Calculated properties

At the PBEsol level, Sn2Co3S2 [R-3m, No. 166] shows a calculated band gap Eg of 0.00 eV. When Sn2Co3S2 (R-3m) is measured, the band gap is 0 eV (a metal, no gap). At the r²SCAN+D3(BJ) level, GeH3BCl5AsSi [P21/m, No. 11] (at 1 gigapascals) shows a calculated band gap Eg of 3.00 eV. According to vdW-DF3-opt1, C3H12GaN [R3m, No. 160] has a calculated band gap Eg of 5.39 eV. At the HSE06 level, CuGaTi2O6 [R3] (-3.6% biaxial strain in the (10-10) plane, other dimensions held) shows a calculated band gap Eg of 2.03 eV. At the LDA level, Ca2GeS3 [C2/c, No. 15] shows a calculated band gap Eg of 1.73 eV. At the r2SCAN level, Zn4Cd3S3Te4 [R3m, No. 160] shows a calculated band gap Eg of 0.32 eV. According to HSE12, V5Se2 [I4/mmm, No. 139] (shear strain of +3% between the [100] and [001] directions) has a calculated band gap Eg of 0.00 eV. According to rev-vdW-DF2, Sn2Ir2La [I4/mmm, No. 139] has a calculated band gap Eg of 0.00 eV. At the PBEsol level, Co3U [R-3m, No. 166] (+3% isotropic strain within the (0001) plane) shows a calculated band gap Eg of 0.00 eV. According to LDA, Pb8S5SeTe2 [P2/m] has a calculated band gap Eg of 0.21 eV. According to HSE03, Y2S2Se [C2, No. 5] has a calculated band gap Eg of 2.33 eV. At the rSCAN level, rosiaite (PbSb2O6) shows a calculated band gap Eg of 2.59 eV. In experiments on it, the optical gap is 3.54 eV (taking the edge as indirect, at an unstated temperature, by diffuse reflectance, on a powder). According to HSE12, Hg3SSe2 [P3m1, No. 156] has a calculated band gap Eg of 0.19 eV. At the HSE06 level, TiTaHfCo6Si6 [Fmm2, No. 42] (at 5 gigapascals) shows a calculated band gap Eg of 0.00 eV. According to HSE06, Sc2CuAl3 [P3m1] has a calculated band gap Eg of 0.00 eV. According to HSE06, Sn4Ge4SeSTe6 [P-1, No. 2] ((001) plane strained biaxially by +2.4%, remaining dimensions unchanged) has a calculated band gap Eg of 0.49 eV. According to r²SCANh, Al4NP2As [Pm] (on the lattice of Ga4NP2As) has a calculated band gap Eg of 0.61 eV. At the HSE06 level, wurtzite ZnTe [P63mc, No. 186] (-0.8% isotropic strain within the (10-10) plane) shows a calculated band gap Eg of 2.22 eV. As measured, ZnTe (P63mc) has a band gap of 2.3 eV (nanostructure, micro-photoluminescence of single nanowires at room temperature). According to LDA, Al3Ga3N5P [Pmm2, No. 25] (-0.5% uniaxial deformation along [010]) has a calculated band gap Eg of 0.00 eV. At the PBEsol level, Ni4S [I-42m, No. 121] (in the Pd4S lattice) shows a calculated band gap Eg of 0.00 eV. At the HSEsol level, HfNbGaC [P-6m2] (on the lattice of TiNbGaC) shows a calculated band gap Eg of 0.00 eV. According to mBEEF, SrAu2Ga2 [Fddd] (on the lattice of SrRh2Ga2) has a calculated band gap Eg of 0.00 eV. According to vdW-DF2, Se [R-3m, No. 166] (at 4 gigapascals) has a calculated band gap Eg of 0.00 eV. In experiments on Se (trigonal) at ambient pressure, the band gap is 1.85 eV (at low temperature). According to HSE06, Rb3TaS4 [I-43m] (on the lattice of Rb3TaSe4) has a calculated band gap Eg of 3.59 eV. At the TASK level, TiZnCu2S4 [I-4, No. 82] shows a calculated band gap Eg of 0.99 eV. At the HSE12s+SOC level, TaScN2O [P4mm, No. 99] (at 10 gigapascals) shows a calculated band gap Eg of 2.09 eV. At the HSE06 level, ordered Ta1.75Nb0.25Au [I4mm, No. 107] shows a calculated band gap Eg of 0.00 eV. According to PBEsol, Al2Co4FeW [R-3m, No. 166] has a calculated band gap Eg of 0.00 eV. According to r²SCAN+rVV10, SnVS2Se2 [C2/m, No. 12] has a calculated band gap Eg of 0.00 eV. At the PBEsol level, Al4PdAg3Mg2 [P1, No. 1] (+2.4% uniaxial deformation along [100]) shows a calculated band gap Eg of 0.00 eV. At the HSE06 level, ZnSi2O5 [C2/c] shows a calculated band gap Eg of 5.54 eV. At the LDA level, ZnCuSrAs2 [I-4m2, No. 119] shows a calculated band gap Eg of 0.00 eV.